rev-vdW-DF2 run on NbSbI (No. 187) finished: average DOS within approximately ±0.2 eV of the Fermi level = 0.620 states/eV per atom
DFT (LDA) run on Pb2CdS3 (P-3m1) finished: atomic volume = 23.2 Å^3/atom
SevenNet-0+D3(BJ) (machine-learned potential) run on LiNbS3 (No. 161) (remark: doubtful: the cell is unstable against strain in DFT) finished: elastic constant C11 = 64.42 GPa, elastic constant C12 = 27.25 GPa, elastic constant C13 = 29.22 GPa, elastic constant C33 = 75.47 GPa, elastic constant C44 = -9.55 GPa
hybrid DFT (HSE06) run on LaLuO3 (No. 156) finished: calculated band-gap energy = 5.76 eV; vs experiment: LaLuO3 (perovskite, Pnma): optical gap 5.6 eV
PET-MAD-S 1.6 (machine-learned potential) run on Rb2NiTe2 (No. 71), +1.5% shear strain between [100] and [010] finished: strain energy Es = 0.426 meV atom⁻¹, shear stress σs = 0.273 GPa
PET-OMAD-S (machine-learned potential) run on PdNiSi2 (No. 31), -1.2% biaxial strain in the (010) plane finished: atomic volume = 13.1 Å^3/atom
GW (G0W0@PBE) run on TiSiC2 (No. 160) finished: calculated band-gap energy = 1.78 eV
DFT (PBE) run on TaSnS4, two-dimensional (2D) nanosheet, -1.2% biaxial strain in its plane finished: average DOS within approximately ±0.2 eV of the Fermi level = 0.432 states/eV per atom, average in-plane stress (tensile positive) = -0.979 N/m
MACE-MPA-0 (machine-learned potential) run on NbV (No. 65), +2.4% biaxial strain in the (010) plane finished: lowest Γ-point phonon frequency excluding acoustic modes (imaginary reported as negative) = 150.0 cm^-1
DFT (r2SCAN) run on W4Mo3N7 (No. 187), P-6m2 order with 14% unlike pairs finished: atomic volume = 10.2 Å^3/atom
PBE0 run on YInAlN3 (No. 99) (remark: doubtful: the step to a band edge, which was taken from another method's bands, may not hold here) finished: calculated lowest direct bandgap = 2.016 eV
PET-OMAD-S (machine-learned potential) run on LiInB2C2 (No. 44) finished: formation energy = 0.02 eV atom⁻¹
DFT (PBE) run on GaAs finished: a-axis length = 5.748 Å, calculated density = 5.060 g cm⁻³, mean distance to the closest neighbouring atom = 2.489 Å, minimum first-shell coordination distance d_min of Ga = 2.489 Å, longest center-to-vertex distance in the Ga coordination polyhedron = 2.489 Å; vs experiment: a = 5.7 Å (zinc blende), density 5.32 g/cm³ (zincblende, 300 K)
PET-OMat-S (machine-learned potential) run on In5AlAs6 (No. 71) finished: atomic volume = 24.5 Å^3/atom
TASK run on Cu2GaAlO4 (No. 58), -3% biaxial strain in the (001) plane finished: calculated band-gap energy = 2.54 eV; vs experiment: unstrained CuAl0.5Ga0.5O2 (alloy, R-3m): band gap 2.84 eV (optical absorption)
DFT (PBE) run on GaAl4Sb5 (No. 160), -0.75% biaxial strain in the (0001) plane finished: mh* (harmonic average over directions) = 0.119 m_e, strain energy Es = 1.206 meV atom⁻¹, mean in-plane normal stress in the tension-positive convention = -0.842 GPa
DFT (PBEsol) run on Al2PAs (No. 160), +2.4% biaxial strain in the (0001) plane (remark: without LO-TO splitting) finished: top zone-centre optical mode = 409 cm^-1
SevenNet-0 (machine-learned potential) run on Zr4CP4 (No. 139), +1.5% biaxial strain in the (001) plane, other dimensions held (remark: without LO-TO splitting) finished: top zone-centre optical mode = 345 cm^-1
DFT (PBE) run on Pb2NbTiO6 (No. 123) finished: average DOS within approximately ±0.2 eV of the Fermi level = 0.255 states/eV per atom
DFT (PBE) run on Sn3SiO8 (No. 12), -1% biaxial strain in the (001) plane finished: calculated band-gap energy = 1.40 eV
AM05 run on orthorhombic tridymite (SiO2) (No. 20) finished: lowest Γ-point phonon frequency excluding acoustic modes (imaginary reported as negative) = 58.46 cm^-1
DFT (LDA) run on Co2Pt2PdNi (C2/m), +1% biaxial strain in the (001) plane finished: total magnetic moment per atom = 0.94 μB per atom
revPBE run on Ag6InSn (No. 123) finished: formation energy = 0.00 eV atom⁻¹
DFT (PBE) run on BaAl4Si3 (P4/mmm) finished: calculated density = 3.160 g cm⁻³, mean distance to the closest neighbouring atom = 2.687 Å, a-axis length = 4.342 Å, unit-cell edge length c = 9.184 Å, average Al-site bond length (11 nearest neighbors) = 3.005 Å
PET-MAD-S 1.6 (machine-learned potential) run on LaPtAl3 (No. 107) finished: atomic volume = 20.4 Å^3/atom
PBE+D3(BJ) run on AlB3Sb4 (No. 187) finished: atomic volume = 22.4 Å^3/atom
PBE+D3(BJ) run on WMo3S8 (No. 25), -2.4% biaxial strain in the (010) plane (remark: doubtful) finished: me* = 0.67 m_e
DFT (PBEsol) run on cubic SrHfO3 (No. 221), at 4.5 GPa finished: Voigt-Reuss-Hill Poisson ratio ν_VRH = 0.261, polycrystalline P-wave velocity = 6.634 km s⁻¹, transverse elastic wave velocity in the polycrystal = 3.771 km s⁻¹, Debye characteristic temperature from elastic data = 524.8 K; vs experiment: SrHfO3 (orthorhombic perovskite, Pnma) at ambient pressure: longitudinal speed of sound 6118 m/s, or 6.118 km/s (ceramic, 298 K, 91% dense, ultrasonic pulse-echo), transverse speed of sound 3531 m/s (ceramic, 298 K, 91% dense, ultrasonic pulse-echo), Debye temperature 490 K (ceramic, from elastic constants, 91% dense, ultrasonic pulse-echo)
revPBE run on W2MoSi6 (C2/m), +1.5% biaxial strain in the (001) plane finished: average DOS within approximately ±0.2 eV of the Fermi level = 0.095 states/eV per atom
DFT (PBE) run on Ti2WC2Si (No. 186) finished: average DOS within approximately ±0.4 eV of the Fermi level = 0.348 states/eV per atom
PET-MAD-S 1.6 (machine-learned potential) run on WP (I41md), on the lattice of TaP finished: GH = 84.72 GPa, Young's modulus (Voigt–Reuss–Hill average) = 217.1 GPa, elastic constant C11 = 296.1 GPa, elastic constant C12 = 117.7 GPa, elastic constant C13 = 103.6 GPa, elastic constant C33 = 252.8 GPa
DFT (r2SCAN) run on Co2NiSi6 (No. 139) finished: average DOS within approximately ±0.2 eV of the Fermi level = 0.228 states/eV per atom